r2SCAN predicts that the Ba-Ag-In compound BaAg<sub>6</sub>In<sub>4</sub> (P-6, hexagonal) has a formation enthalpy of -0.2 eV per atom.
r2SCAN predicts that Ba3In11 (Immm) has a formation enthalpy of -0.5 eV per atom.
r2SCAN predicts that Pd<sub>3</sub>GeSe (Pmc2<sub>1</sub>, orthorhombic) has a formation enthalpy of -0.3 eV per atom.
r2SCAN+U gives CsMn<sub>3</sub>O<sub>6</sub> (cesium manganese oxide) (C2/m, monoclinic) a formation enthalpy of -2.0 eV per atom.
r2SCAN+rVV10 predicts that Cs2SiTe2Se (C2/m) has a formation enthalpy of -1.0 eV per atom.
r2SCAN+rVV10 predicts that Sr<sub>12</sub>P<sub>5</sub>N<sub>2</sub> (C2/m, monoclinic) has a formation enthalpy of -1.0 eV per atom.
r2SCAN gives Ca<sub>2</sub>TiGeO<sub>6</sub> (P4/mmm, tetragonal) a formation enthalpy of -2.9 eV per atom.
In experiments on BiSBr (Pnma), the formation enthalpy is -0.5811 eV/atom (powder, 298 K, decomposition pressure measurements). r2SCAN+rVV10 gives BiSBr (Pnma) a formation enthalpy of -0.6 eV per atom.
r2SCAN gives Na<sub>4</sub>YSc<sub>3</sub>Se<sub>8</sub> (sodium yttrium scandium selenide) (R-3m, rhombohedral) a formation enthalpy of -1.9 eV per atom.
r2SCAN predicts that the Sr-Au-In compound Sr<sub>4</sub>AuIn (Pnma, orthorhombic) has a formation enthalpy of -0.5 eV per atom.
r2SCAN+rVV10 predicts that LiY<sub>4</sub>BiS<sub>8</sub> (lithium yttrium bismuth sulfide) (R3m, rhombohedral) has a formation enthalpy of -1.9 eV per atom.
r2SCAN gives AgAs2O6 (C2/c) a formation enthalpy of -1.0 eV per atom.